DFT results

Formula & Symmetry & System & Theory & Volume per atom [Å³/atom] & expt. \\
\hline
ilmenite-type manganese metastannate & #148 & - & GGA-PBEsol & 12 & volume 12.02 Å³/atom (diffraction) \\
In2Ga3AsN4 & P1 & +1.6% uniaxial strain along [001] & PET-MAD-S 1.6 (machine-learned potential) & 15 & - \\